Simulation summary

(NO₂)AsF₆ [P1̄] / r2SCAN+rVV10 / calculated VBM–CBM gap 4.18 eV
A-type Pr₂O₃ [P3̄m1] / DFT-HSE06 (remark: 4f levels left out) / calculated VBM–CBM gap 5.18 eV [experiment: band gap = 3.9 eV (single crystal, optical absorption edge)]
MgZn3Se4 [I-42m] / DFT-HSE06 / calculated VBM–CBM gap 2.69 eV
MgZnSn₂O₆ [R3] / DFT-HSE06 / calculated VBM–CBM gap 3.59 eV
monoclinic AgO / DFT-r2SCAN / calculated VBM–CBM gap 0.16 eV [experiment: band gap = 1.1 eV (upper end of a quoted experimental range)]
Ca₃AuN [Pm3̄m] / DFT-HSE06 / calculated VBM–CBM gap 0.00 eV
Sc2FeGa8 [P4/mmm] / DFT-r2SCAN / calculated VBM–CBM gap 0.00 eV
AgCuAl₂S₄ [I4̄2m] / DFT-HSE06 / calculated VBM–CBM gap 2.60 eV
Ba4Mn3O10 [Cmce] / DFT-HSE06 / calculated VBM–CBM gap 3.68 eV
CuNb₃O₈ [P2₁/c] / r2SCANh / calculated VBM–CBM gap 1.54 eV [experiment: band gap = 1.27 eV (powder, optical absorption edge)]
Na2HoWO4(PO4) [Ibca] / DFT-HSE06 (remark: 4f levels left out) / calculated VBM–CBM gap 6.47 eV
Tl₂₄Hg₇BeBr₄₀ [I4̄m2] / HSEsol / calculated VBM–CBM gap 2.75 eV
Ba2ZnP2 [Ibam], start: r²SCAN / GW (G₀W₀@r2SCAN) / calculated VBM–CBM gap 1.36 eV
Sc₄Se₅S [C2/m] / DFT-HSE06 / calculated VBM–CBM gap 0.41 eV
K3GaTe3 [P21/c] / r2SCAN+rVV10 / calculated VBM–CBM gap 1.82 eV
Cd₂ZnTe₃ [Cc] / evGW0 / calculated VBM–CBM gap 1.99 eV
Ca16N8IF7 [P-1] / DFT-HSE06 / calculated VBM–CBM gap 2.96 eV
Ag3Hg2In3Te8 [P-4] / DFT-HSE06 / calculated VBM–CBM gap 0.68 eV
GeSi7O16 [P3121] / DFT-HSE06 / calculated VBM–CBM gap 7.24 eV
TcBe₁₆Sn₈Ge₇As₃₂ [P4̄] / DFT-HSE06 / calculated VBM–CBM gap 0.97 eV
Hf₇TaO₁₆ [P1] / DFT-r2SCAN / calculated VBM–CBM gap 0.40 eV
Fe₁₃Ga₃ [Pm3̄m] / DFT-r2SCAN / calculated VBM–CBM gap 0.00 eV
CuHg₂BSe₄ [I4̄] / HSEsol / calculated VBM–CBM gap 0.79 eV
BiAsTe₃ [R3m] / DFT-HSE06 / calculated VBM–CBM gap 0.72 eV
ZrMo2O8 [P-31c] / r2SCAN+rVV10 / calculated VBM–CBM gap 3.49 eV
GaAl₃₁Si₁₆Te₁₆ [P2] / HSEsol / calculated VBM–CBM gap 1.49 eV
Li₂PbI₄ [Cmmm] / DFT-HSE06 / calculated VBM–CBM gap 3.52 eV
MgGa₃₅N₃₆ [P3m1], treated as non-magnetic / DFT-r2SCAN / calculated VBM–CBM gap 0.00 eV
Mg₂Zr₅O₁₂ [P1̄] / DFT-HSE06 / calculated VBM–CBM gap 5.70 eV
Al₂Sn(BO₃)₂F₂ [I4₁/amd] / DFT-HSE06 / calculated VBM–CBM gap 5.33 eV
La₂HfO₅ [Pnma] / DFT-HSE06 / calculated VBM–CBM gap 5.57 eV
Cu₂MgIn₂S₅ [Cm] / DFT-HSE06 / calculated VBM–CBM gap 1.26 eV